{"formula": "La2O2Se", "sg": "P-3m1", "case": "-2% uniaxial strain along [0001]", "observed": "unstrained La2O2Se (P-3m1): volume = 20.44 Å³/atom (diffraction)", "xc": "PBEsol", "mean atomic volume [A^3/atom]": 20.0}
{"formula": "cubic HfSiO4", "sg": "F-43m, no. 216", "observed": "HfSiO4 (I41/amd): volume = 10.73 Å³/atom (diffraction)", "xc": "MACE-MPA-0+D3(BJ) (machine-learned potential)", "mean atomic volume [A^3/atom]": 23.3}
{"formula": "orthorhombic FeSbAs", "sg": "Pmn21, no. 31", "case": "-0.5% biaxial strain in the (001) plane", "xc": "PET-OMAD-S (machine-learned potential)", "mean atomic volume [A^3/atom]": 16.9}
{"formula": "cubic Mn3Ag2Ge3", "sg": "Pn-3m, no. 224", "xc": "PBE", "mean atomic volume [A^3/atom]": 16.0}
{"formula": "tetragonal Au3In3N2Sb2", "sg": "P4mm, no. 99", "xc": "PBEsol", "mean atomic volume [A^3/atom]": 20.1}
{"formula": "rhombohedral Mg2AsF", "sg": "R-3m, no. 166", "case": "at 10 GPa", "xc": "LDA", "mean atomic volume [A^3/atom]": 14.1}
{"formula": "rhombohedral ordered Sn0.125Si0.875", "sg": "R3, no. 146", "case": "at 3 GPa", "xc": "PET-OMat-S (machine-learned potential)", "mean atomic volume [A^3/atom]": 19.1}
{"formula": "hexagonal AlB5N6", "sg": "P-62m, no. 189", "case": "+3% uniaxial strain along [1-100]", "xc": "GFN1-xTB (tight binding)", "mean atomic volume [A^3/atom]": 10.3}
{"formula": "orthorhombic ordered Pb3SnSe1.5Te2.5", "sg": "Amm2, no. 38", "case": "-0.5% biaxial strain in the (001) plane", "xc": "PET-OMat-S (machine-learned potential)", "mean atomic volume [A^3/atom]": 32.6}
{"formula": "rhombohedral ordered GaAl0.5In0.5O3", "sg": "R3, no. 146", "case": "at 4 GPa", "xc": "PET-MAD-S 1.6 (machine-learned potential)", "mean atomic volume [A^3/atom]": 9.8}
{"formula": "SnO2", "sg": "Fd-3m", "observed": "SnO2 (P42/mnm): volume = 11.91 Å³/atom (diffraction)", "xc": "TPSS", "mean atomic volume [A^3/atom]": 29.7}
{"formula": "Ti2Ge", "sg": "R-3m", "xc": "PBE", "mean atomic volume [A^3/atom]": 18.3}
{"formula": "rhombohedral ordered Si0.5Ge0.5", "sg": "R3m, no. 160", "xc": "PBEsol", "mean atomic volume [A^3/atom]": 21.2}
{"formula": "tetragonal BaSrOSe", "sg": "P4/mmm, no. 123", "xc": "MS2", "mean atomic volume [A^3/atom]": 27.2}
{"formula": "monoclinic Ta8CN7", "sg": "Pm, no. 6", "xc": "r2SCAN", "mean atomic volume [A^3/atom]": 13.0}
{"formula": "orthorhombic FeNiB", "sg": "Fmmm, no. 69", "case": "-2% biaxial strain in the (010) plane", "xc": "MACE-MPA-0 (machine-learned potential)", "mean atomic volume [A^3/atom]": 8.7}